Compound & Space group & System & Method & Result & observed \\
\hline
monoclinic ordered Ge$_{0.8}$Si$_{0.2}$ & C2/m & (001) surface plane, slab thickness 8.5 Å, H-passivated & PBEsol & calculated smallest direct gap 1.452 eV & Ge0.8Si0.2 (hexagonal (lonsdaleite, 2H) random alloy, P63/mmc): band gap = 0.57 eV (nanostructure, 4 K, photoluminescence) \\
orthorhombic CaCu$_{2}$Pt$_{3}$ & Cmmm & - & PET-OMAD-S (machine-learned potential) & compression modulus 145 GPa & - \\
B20 manganese monogermanide & - & - & PBEsol & spin polarization near the Fermi level 8.09 %; maximum spin magnetic moment on a single atom 1.970 μB & ordered moment = 1.83 μB (B20 cubic, for Mn, 10 K, neutron powder diffraction) \\
layered LiMoO2 & R-3m & (11-20) surface, 6.9 Å film & PBEsol & surface formation energy 1.9 J m⁻² & - \\